DFT results

| Formula | Space group | Functional | Remark | Pugh ratio (K/G) | Longitudinal sound velocity [km s⁻¹] | Transverse acoustic velocity [km s⁻¹] | Average speed of sound [km s⁻¹] | Characteristic Debye temperature Θ [K] | Minimal lattice thermal conductivity (k_min) [W/m-K] | measured |
|---|---|---|---|---|---|---|---|---|---|---|
| AgC2N2H4S | P-1, no. 2 | r2SCAN+rVV10 | - | 2.91 | 3.51 | 1.70 | 1.91 | 252 | 0.76 | - |
| nickel(II) selenite | Pnma, no. 62 | r2SCAN+U | - | 1.76 | 6.01 | 3.42 | 3.80 | 508 | 1.4 | - |
| Zr2TaIr3 | Immm | r²SCAN | metallic, and in good metals electrons carry most of the heat | 2.75 | 4.76 | 2.36 | 2.65 | 302 | 0.77 | - |
| BaCuTe3Y | Cmcm, no. 63 | r2SCAN+rVV10 | - | 1.97 | 3.42 | 1.88 | 2.10 | 199 | 0.41 | - |
| NdCoSi | P4/nmm | r²SCAN | metallic, and in good metals electrons carry most of the heat | 1.62 | 4.29 | 2.50 | 2.77 | 309 | 0.73 | - |
| SrEr2S4 | Pnma | r²SCAN | - | 1.83 | 4.64 | 2.61 | 2.90 | 299 | 0.66 | - |
| C12H18N2O3S | P-1, no. 2 | r2SCAN+rVV10 | - | 2.36 | 3.40 | 1.77 | 1.98 | 286 | 0.91 | - |
| O11Zr6 | Pmm2, no. 25 | r²SCAN | - | 2.99 | 6.49 | 3.12 | 3.51 | 458 | 1.4 | - |
| Al2Au3Ca2 | Cmcm, no. 63 | r²SCAN | metallic, and in good metals electrons carry most of the heat | 3.57 | 3.69 | 1.67 | 1.88 | 202 | 0.51 | - |
| BaZnGeO4 | P63 | r²SCAN | - | 2.60 | 4.80 | 2.42 | 2.71 | 321 | 0.85 | - |
| HfN4SrZr2 | R3m, no. 160 | r²SCAN | metallic, and in good metals electrons carry most of the heat | 1.45 | 7.06 | 4.23 | 4.68 | 592 | 1.6 | - |
| GaCr2Te4 | Fd-3m | r2SCAN+rVV10 | metallic, and in good metals electrons carry most of the heat | 2.56 | 3.73 | 1.89 | 2.12 | 210 | 0.46 | - |
| BiCuHfS4 | Imma, no. 74 | r²SCAN | - | 2.08 | 4.29 | 2.32 | 2.59 | 275 | 0.63 | - |
| actinium oxybromide | P4/nmm, no. 129 | r²SCAN | - | 1.76 | 3.56 | 2.02 | 2.25 | 234 | 0.52 | - |
| Ti3SiCN | P-3m1 | r²SCAN | metallic, and in good metals electrons carry most of the heat | 1.39 | 9.26 | 5.61 | 6.20 | 814 | 2.2 | - |
| CsH2InO8P2 | P-1, no. 2 | r²SCAN | - | 1.98 | 4.66 | 2.56 | 2.86 | 360 | 0.98 | - |
| Au3Pd4Sn | I4/mmm, no. 139 | r²SCAN | metallic, and in good metals electrons carry most of the heat | 4.32 | 3.85 | 1.62 | 1.83 | 214 | 0.61 | - |
| LaMg3Ir2 | C2/m | r²SCAN | metallic, and in good metals electrons carry most of the heat | 2.83 | 3.79 | 1.86 | 2.09 | 226 | 0.55 | - |
| CaLaMg2Sn2 | P-3m1, no. 164 | r²SCAN | metallic, and in good metals electrons carry most of the heat | 1.32 | 4.56 | 2.80 | 3.09 | 307 | 0.63 | - |
| Cu2Te4W | I-42m, no. 121 | r2SCAN+rVV10 | - | 1.45 | 2.68 | 1.61 | 1.78 | 175 | 0.36 | - |
| europium(III) hydroxide | P6_3/m, no. 176 | r²SCAN | - | 2.79 | 4.54 | 2.24 | 2.51 | 358 | 1.1 | - |
| BFeMn | Pnma, no. 62 | r²SCAN | metallic, and in good metals electrons carry most of the heat | 1.55 | 7.56 | 4.45 | 4.94 | 693 | 2.0 | - |
| Er4RhIn | F-43m | r²SCAN | metallic, and in good metals electrons carry most of the heat | 1.95 | 3.48 | 1.92 | 2.14 | 217 | 0.47 | - |
| F4NiRh | P-1, no. 2 | r2SCAN+U | - | 2.56 | 5.29 | 2.68 | 3.01 | 395 | 1.2 | - |
| CuK2Se4Ta | Fddd, no. 70 | r2SCAN+rVV10 | - | 2.27 | 2.81 | 1.48 | 1.66 | 162 | 0.34 | - |
| FeMgMn5O12 | P1, no. 1 | r2SCAN+U+rVV10 | - | 1.67 | 5.97 | 3.45 | 3.83 | 518 | 1.5 | - |
| AuPSc4Se2 | P2/m, no. 10 | r²SCAN | metallic, and in good metals electrons carry most of the heat | 2.13 | 4.98 | 2.67 | 2.99 | 326 | 0.77 | - |
| TeO2 | Fdd2 | r²SCAN | - | 1.61 | 3.56 | 2.07 | 2.30 | 272 | 0.68 | TeO2 (P43212): mean speed of sound 1.907 km/s (single crystal, 303 K), Debye temperature 235 K (single crystal, from elastic constants, resonant ultrasound elastic constants to 10 K); TeO2 (paratellurite, P41212): transverse speed of sound 0.616 km/s (single crystal, slow shear mode, minimum over propagation directions); TeO2 (tetragonal, P41212): longitudinal speed of sound 3.472 km/s (293 K, Hill average from single-crystal constants, ultrasonic pulse) |
| Hf2NbOTi | P4/mmm, no. 123 | r²SCAN | metallic, and in good metals electrons carry most of the heat | 2.24 | 5.01 | 2.65 | 2.96 | 347 | 0.89 | - |
| ordered Cu4Te0.5S2.5 | F-43m, no. 216 | r²SCAN | metallic, and in good metals electrons carry most of the heat | 3.24 | 4.77 | 2.23 | 2.51 | 290 | 0.77 | - |
| AuMg8Zn2 | Immm, no. 71 | r²SCAN | metallic, and in good metals electrons carry most of the heat | 1.96 | 4.69 | 2.58 | 2.88 | 318 | 0.76 | - |
| TcO2F3 | P-1 | r2SCAN+rVV10 | - | 2.35 | 2.66 | 1.39 | 1.55 | 192 | 0.52 | - |